{"formula": "Co4Ni", "sg": "Immm", "case": "+1.6% biaxial strain in the (100) plane", "xc": "PET-OMat-S (machine-learned potential)", "average volume per atom [Å^3/atom]": 11.1}
{"formula": "Li5AsO5", "sg": "C2/m", "xc": "PBEsol+D3(BJ)", "remark": "doubtful: it includes the strain energy of another functional's geometry", "ΔEf [eV/atom]": -1.91}
{"formula": "BaMgNH", "sg": "P63mc", "xc": "PET-MAD-S 1.6 (machine-learned potential)", "average volume per atom [Å^3/atom]": 17.7}
{"formula": "Fe2Mn", "sg": "C2/m", "case": "+3% uniaxial strain along [010], other dimensions held", "xc": "r2SCAN meta-GGA", "net magnetization [μ_B/atom]": 0.00}
{"formula": "ordered Ga2Si1.5Ge0.5O7", "sg": "R-3m", "xc": "evGW@r²SCAN", "onset of the high-absorption region (α ≥ 10/μm) [eV]": 5.984, "589 nm reflectivity [%]": 9.073, "n(589 nm)": 1.862, "k at 589 nm": 0.000, "n(193 nm)": 2.155, "k at 193 nm": 0.180}
{"formula": "ordered Sn2.5Si0.5Pb2", "sg": "Cm", "xc": "SevenNet-0 (machine-learned potential)", "Hill shear modulus [GPa]": 5.61, "polycrystalline Young's modulus (Hill) [GPa]": 15.93, "ν (Hill average)": 0.420, "longitudinal acoustic velocity (polycrystalline average) [km/s]": 2.529, "isotropic aggregate VS [km/s]": 0.937, "Debye temperature from elastic wave velocities [K]": 94.43}
{"formula": "HgPb3Se2Te2", "sg": "Cmmm", "case": "+2.4% biaxial strain in the (010) plane, other dimensions held", "xc": "SevenNet-l3i5 (machine-learned potential)", "E_strain [meV atom⁻¹]": 11.98, "avg. in-plane stress (+ = tension) [GPa]": 2.365}
{"formula": "V3Hf2Ta3C8", "sg": "P2/m", "xc": "MACE-MPA-0 (machine-learned potential)", "remark": "without LO-TO splitting", "ω_max(Γ) [cm-1]": 703}
{"formula": "NaHSe", "sg": "C2/m", "xc": "HSE06+BSE", "median optical transition energy [eV]": 5.257}
{"formula": "Zr5TaSi4", "sg": "P4/m", "xc": "mBEEF", "remark": "doubtful: it includes the strain energy of another functional's geometry", "ΔEf [eV/atom]": -0.83}
{"formula": "Lu2Cu2SrPbS6", "sg": "Amm2", "case": "+1.5% uniaxial strain along [100]", "xc": "r2SCAN meta-GGA", "harmonic average of the effective mass of holes over crystal directions [m₀]": 1.369, "E_strain [meV atom⁻¹]": 1.517, "longitudinal stress in uniaxial tension (+) or compression (−) [GPa]": 1.516}
{"formula": "Ta3Co5", "sg": "Cmmm", "xc": "PET-OMat-S (machine-learned potential)", "average volume per atom [Å^3/atom]": 13.2}
{"formula": "Mn5Fe", "sg": "Cm", "case": "+0.8% biaxial strain in the (100) plane", "xc": "MEAM (force field)", "average volume per atom [Å^3/atom]": 12.4}
{"formula": "Rb2MnBr4", "sg": "I4/mmm", "xc": "PBEsol+DMFT", "remark": "not the ground state", "largest long-lived d-shell local moment in the paramagnetic state [μB]": 4.862, "largest equal-time local magnetic moment of any d shell [μB]": 4.876}
{"formula": "LaAuAg", "sg": "I4mm", "xc": "r2SCAN meta-GGA", "average volume per atom [Å^3/atom]": 24.0}
{"formula": "La2SiO5", "sg": "C2/c", "case": "+3% biaxial strain in the (001) plane", "xc": "HSE12s", "computed band gap [eV]": 5.76, "lab value": "La2SiO5 (P21/c): optical gap = 4.94 eV (undoped, indirect-allowed Tauc plot, diffuse reflectance)"}
{"formula": "CoTi2S4", "sg": "C2/m", "xc": "r2SCAN meta-GGA", "average volume per atom [Å^3/atom]": 15.5}
{"formula": "In2Al3BN6", "sg": "R3", "xc": "r2SCAN meta-GGA", "ΔEf [eV/atom]": -0.97}
{"formula": "Zr5In2Ge", "sg": "I4/mmm", "case": "on the lattice of Zr5In2Sn", "xc": "DFT (PBEsol)", "density of states within about 0.2 eV of the Fermi energy [states/eV per atom]": 0.888}
{"formula": "Fe2CrCSn", "sg": "P4/mmm", "xc": "LAK", "remark": "doubtful: it includes the strain energy of another functional's geometry", "ΔEf [eV/atom]": 0.34}
{"formula": "C2N4O4S3", "sg": "C2/c", "xc": "rVV10", "average volume per atom [Å^3/atom]": 14.8, "lab value": "volume = 15.61 Å³/atom (293 K, diffraction)"}
{"formula": "Y4SnN5", "sg": "I4/m", "xc": "HSE06 hybrid DFT", "remark": "doubtful: it includes the strain energy of another functional's geometry", "ΔEf [eV/atom]": -1.35}
{"formula": "V4FeO4", "sg": "I4/m", "xc": "DFT (PBEsol)", "net magnetization [μ_B/atom]": 0.17}
{"formula": "Zr2CoPtCu2In2", "sg": "P-4m2", "xc": "DFT (PBEsol)", "isotropic aggregate VS [km/s]": 2.133, "Debye temperature from elastic wave velocities [K]": 283.0}
{"formula": "MoMnGaC", "sg": "P-3m1", "xc": "r2SCAN meta-GGA", "density of states within about 0.2 eV of the Fermi energy [states/eV per atom]": 0.363, "spin polarisation near the Fermi level [%]": -28.05, "Hill shear modulus [GPa]": 99.09, "polycrystalline Young's modulus (Hill) [GPa]": 249.1, "C11 [GPa]": 280.5, "C12 [GPa]": 69.90}
{"formula": "Ba9Ge4O", "sg": "I4/m", "case": "+1% uniaxial strain along [001]", "xc": "SevenNet-0 (machine-learned potential)", "average volume per atom [Å^3/atom]": 37.1}
{"formula": "Sc6Bi2SbTe3", "sg": "C2/m", "case": "-3% biaxial strain in the (001) plane", "xc": "DFT-LDA", "computed band gap [eV]": 0.00}
{"formula": "BaPdO3", "sg": "P63/mmc", "xc": "DFT (PBEsol)", "ΔEf [eV/atom]": -1.54}
{"formula": "SnMg7S6Se2", "sg": "P3m1", "xc": "r2SCAN meta-GGA", "harmonic average of the effective mass of holes over crystal directions [m₀]": 3.756}
{"formula": "MgZrPd2", "sg": "Fm-3m", "xc": "DFT (PBEsol)", "K0 [GPa]": 135}
{"formula": "ScPd6Ge2", "sg": "P-62m", "xc": "r2SCAN meta-GGA", "ΔEf [eV/atom]": -0.57}
{"formula": "Nb4Mn4Ni4GaSi3", "sg": "P-43m", "xc": "DFT (PBEsol)", "K0 [GPa]": 219}